DFT results

* Ge$_2$BiSbTe$_5$ (space group R3m), +1.6% biaxial strain in the (0001) plane: LDA volume 30.3 Å³/atom
* BaMn$_2$SnO$_6$ (space group P4/mmm): PBEsol volume 11.3 Å³/atom
* W$_4$S$_7$Te (space group P3m1): GFN1-xTB (tight binding) volume 17.3 Å³/atom
* W$_2$SeTe$_3$ (space group P3m1), at 2 GPa: PBE+D3(BJ) volume 22.3 Å³/atom
* orthorhombic nickel monosilicide (space group Pnma), +0.8% biaxial strain in the (001) plane: MACE-MPA-0 (machine-learned potential) volume 12.2 Å³/atom [experiment: unstrained NiSi (Pnma): volume 12.15 Å³/atom (diffraction)]
* PtIrNi$_2$Si$_4$ (space group Pm): revPBE volume 13.9 Å³/atom
* Pt$_2$Ru$_2$GeSi$_3$ (space group Pm): PBEsol volume 14.3 Å³/atom
* Ru (space group P63/mmc): GFN1-xTB (tight binding) volume 14.1 Å³/atom
* calcium hydride chloride (space group P6$_3$/mmc): PBE volume 17.5 Å³/atom [experiment: CaHCl (P4/nmm): volume 16.96 Å³/atom (diffraction)]
* PbWO5 (space group I4mm): CHGNet 0.3.0 (machine-learned potential) volume 20.3 Å³/atom
* CoPt$_2$NiGe$_4$ (space group Pm), +0.8% uniaxial strain along [100]: PBEsol volume 14.5 Å³/atom
* TaV$_4$WC$_6$ (space group P$\bar{6}$), +1.6% biaxial strain in the (0001) plane: PBEsol volume 9.9 Å³/atom
* Sr$_2$ZrTiO$_6$ (space group I4/m): PBE volume 13.2 Å³/atom
* PbHgS$_2$ (space group R3m): optB88-vdW volume 31.7 Å³/atom
* rocksalt scandium monoselenide, +0.8% uniaxial strain along [111]: MACE-MPA-0 (machine-learned potential) volume 20.4 Å³/atom [experiment: unstrained ScSe (Fm-3m): volume 20.09 Å³/atom (diffraction)]
* MnFe$_2$Co$_4$Ni$_5$ (space group Pmmm), at 4 GPa: PBEsol volume 10.4 Å³/atom
* TaNb$_3$P$_4$ (space group Pmm2), -1.2% biaxial strain in the (010) plane: MACE-MPA-0 (machine-learned potential) volume 15.3 Å³/atom
* Li$_3$Al$_2$As$_2$ (space group C2/m): PBEsol volume 20.1 Å³/atom
* In$_6$GaAlN$_8$ (space group Pm): GFN1-xTB (tight binding) volume 16.1 Å³/atom
* Mo2Al3 (space group I4/mmm): PET-MAD-S 1.6 (machine-learned potential) volume 15.4 Å³/atom
* GaAlN$_2$ (space group P3m1), at 0.5 GPa: vdW-DF2 volume 11.8 Å³/atom
* In2GaAlN4 (space group Cm), +2% biaxial strain in the (001) plane: SevenNet-l3i5 (machine-learned potential) volume 13.8 Å³/atom
* NiRhAl$_3$ (space group P3m1): SevenNet-l3i5 (machine-learned potential) volume 14.8 Å³/atom
* MgCd$_2$SeTe$_2$ (space group P3m1): LDA volume 30.4 Å³/atom